{"compound": "BaAgSn6", "space_group": "#123", "method": "HSEsol", "mean density of states in a window of roughly ±0.2 eV centred on E_F [states/eV per atom]": 0.356}
{"compound": "Ti2NbMoCo4Al4", "space_group": "#8", "method": "PBEsol", "mean density of states in a window of roughly ±0.4 eV centred on E_F [states/eV per atom]": 0.695}
{"compound": "Ru2Ni2Cu2AlGa", "space_group": "P4mm", "method": "PBEsol", "formation energy [eV/atom]": -0.13}
{"compound": "rock-salt SrS", "space_group": "Fm-3m", "method": "r2SCAN", "volume per atom [Å3/atom]": 27.6, "experiment": "volume = 27.27 Å³/atom (diffraction)"}
{"compound": "Mg2Hg3S2Te3", "space_group": "#160", "method": "MACE-MPA-0 (machine-learned potential)", "elastic constant C44 [GPa]": 10.29, "Poisson's ratio (Hill)": 0.342, "longitudinal sound speed in the polycrystalline material [km s⁻¹]": 3.123, "shear sound speed (polycrystalline) [km s⁻¹]": 1.530, "Θ_D (elastic) [K]": 161.2}
{"compound": "C10H4Br4N2", "space_group": "#9", "system": "under 4 GPa", "method": "r2SCAN+D3(BJ)", "maximum first-shell bond length around bromine [Å]": 1.896, "volume strain ε_V [%]": -17.20}
{"compound": "InSbSe4", "space_group": "#12", "method": "HSE06", "remark": "doubtful: it includes the strain energy of another functional's geometry", "formation energy [eV/atom]": -0.17}
{"compound": "AuPbSb", "space_group": "#216", "system": "keeping the AuSnSb lattice", "method": "optB88-vdW", "mean density of states in a window of roughly ±0.2 eV centred on E_F [states/eV per atom]": 0.302, "average v_F [10⁵ m/s]": 7.074}